At the DFT-r2SCAN level, germanium replacing indium (GeIn) in LaZn2In (Pmma) (1 out of 8) shows a lattice constant a of 5.366 Å, a unit cell dimension b of 4.244 Å, a lattice parameter c of 7.754 Å, an average nearest-neighbor distance at the 4-coordinate dopant site of 2.739 Å and a change in average atomic volume of -0.998 %.
According to DFT-r2SCAN, MgYCu (C2/m) has a lattice constant a of 10.37 Å, a unit cell dimension b of 3.943 Å and a lattice parameter c of 7.561 Å.
At the DFT-r2SCAN level, Mo5B2P (Fmmm) shows a lattice constant a of 8.437 Å, a unit cell dimension b of 8.444 Å and a lattice parameter c of 11.10 Å.
At the DFT-r2SCAN level, Ag2SiS3 (P21/c) shows a lattice constant a of 6.629 Å, a unit cell dimension b of 6.649 Å, a lattice parameter c of 13.23 Å, a ρ of 4.390 g cm⁻³, a mean NN distance of 2.261 Å and a conventional-cell β of 118.1 degrees. Experimentally, it has a density of 4.3988 g/cm³ (monoclinic, calculated from X-ray cell).
At the DFT-PBEsol level, phosphorus replacing nitrogen (PN) (site 2 of 2) in CrWN2 (Cm) (1 out of 16) shows a lattice constant a of 4.975 Å, a unit cell dimension b of 2.891 Å, a lattice parameter c of 5.533 Å, an average nearest-neighbor distance at the 6-coordinate dopant site of 2.334 Å and a change in average atomic volume of 2.447 %.
At the DFT-r2SCAN level, MnFe2Ni3 (C2/m) shows a lattice constant a of 8.252 Å, a unit cell dimension b of 2.582 Å, a lattice parameter c of 7.169 Å, a ρ of 8.140 g cm⁻³, a mean NN distance of 2.500 Å and a conventional-cell β of 113.7 degrees.
According to DFT-r2SCAN, sodium replacing silicon (NaSi) in D88 pentatitanium trisilicide (1 out of 12) has a lattice constant a of 7.487 Å, a lattice parameter c of 5.145 Å, an average nearest-neighbor distance at the 11-coordinate dopant site of 2.817 Å and a change in average atomic volume of 1.825 %.
According to DFT-r2SCAN, indium replacing aluminum (InAl) in 2H delafossite silver aluminate (1 out of 8) has a lattice constant a of 2.934 Å, a lattice parameter c of 12.29 Å, an average nearest-neighbor distance at the 6-coordinate dopant site of 2.100 Å and a change in average atomic volume of 4.205 %.
At the DFT-r2SCAN level, La2Au4GaSi3 (P-4m2) shows a lattice constant a of 4.379 Å and a lattice parameter c of 10.39 Å.
According to DFT-r2SCAN, Hf substituting for Cu in La2Cu2O5 (Pbam) (1 in 8) has a lattice constant a of 5.567 Å, a unit cell dimension b of 10.47 Å, a lattice parameter c of 3.983 Å, an average nearest-neighbor distance at the 4-coordinate dopant site of 2.035 Å and a change in average atomic volume of 4.407 %.
According to DFT-r2SCAN, Cd2Hg3S3Se2 (Imm2) has a lattice constant a of 4.255 Å, a unit cell dimension b of 4.258 Å and a lattice parameter c of 29.94 Å.
According to r2SCAN+D3(BJ), titanium oxybromide (Pmmn) has a lattice constant a of 3.370 Å, a unit cell dimension b of 4.053 Å and a lattice parameter c of 7.888 Å. When it is measured, a = 3.485 Å (short in-plane axis, on the paper's own axes).
According to r2SCAN+D3(BJ), molybdenum replacing tungsten (MoW) (next to 2 S and 4 Se) in TaW3S5Se3 (Pm) (1 out of 6) has a lattice constant a of 5.641 Å, a unit cell dimension b of 3.259 Å, a lattice parameter c of 12.58 Å, an average nearest-neighbor distance at the 6-coordinate dopant site of 2.486 Å and a change in average atomic volume of -0.102 %.
According to DFT-r2SCAN, As substituting for Ge in Ru4GeSi3 (P4/mmm) (1 in 4) has a lattice constant a of 2.930 Å, a lattice parameter c of 11.85 Å, an average nearest-neighbor distance at the 8-coordinate dopant site of 2.615 Å and a change in average atomic volume of 0.340 %.
At the DFT-r2SCAN level, indium replacing silicon (InSi) in tristrontium silicate (P4/ncc) (1 out of 4) shows a lattice constant a of 6.986 Å, a lattice parameter c of 11.10 Å, an average nearest-neighbor distance at the 4-coordinate dopant site of 2.011 Å and a change in average atomic volume of 3.720 %.
According to DFT-r2SCAN, CuIn2AsTe2 (I-4m2) has a lattice constant a of 4.383 Å and a lattice parameter c of 18.57 Å.
At the DFT-HSE06 level, Te substituting for Br in Pb2As3O6Br (P21/m) (1 in 4) shows a lattice constant a of 8.425 Å, a unit cell dimension b of 5.392 Å, a lattice parameter c of 10.97 Å, an average nearest-neighbor distance at the 21-coordinate dopant site of 3.853 Å and a change in average atomic volume of 0.488 %.
At the DFT-r2SCAN level, Al3PAsSb (C2221) shows a lattice constant a of 5.785 Å, a unit cell dimension b of 17.24 Å, a lattice parameter c of 5.773 Å, a ρ of 3.560 g cm⁻³, a mean NN distance of 2.445 Å and a minimum atomic pair distance r_min of 2.389 Å.
At the DFT-r2SCAN level, ScCu9In2 (C2/m) shows a lattice constant a of 8.536 Å, a unit cell dimension b of 4.928 Å and a lattice parameter c of 8.519 Å.
At the DFT-PBEsol level, Al substituting for Si (site 2 of 2) in CaZrMn4Si4 (P4/mmm) (1 in 16) shows a lattice constant a of 3.783 Å, a lattice parameter c of 10.36 Å, an average nearest-neighbor distance at the 5-coordinate dopant site of 2.450 Å and a change in average atomic volume of 0.840 %.
At the DFT-r2SCAN level, Hf2VPtN (P4/mmm) shows a lattice constant a of 4.405 Å and a lattice parameter c of 3.845 Å.
At the r2SCAN+D3(BJ) level, arsenic replacing selenium (AsSe) in NbW3S6Se2 (Imm2) (1 out of 4) shows a lattice constant a of 3.248 Å, a unit cell dimension b of 24.70 Å, a lattice parameter c of 5.629 Å, an average nearest-neighbor distance at the 3-coordinate dopant site of 2.538 Å and a change in average atomic volume of -0.437 %.
According to DFT-r2SCAN, calcium hexafluoroplatinate (R-3) (remark: doubtful) has a lattice constant a of 5.223 Å. As measured, it has a = 5.24, c = 14.78 Å (diffraction).
According to DFT-r2SCAN, Ba3Y2MoO9 (P-3m1) has a lattice constant a of 6.036 Å and a lattice parameter c of 7.364 Å.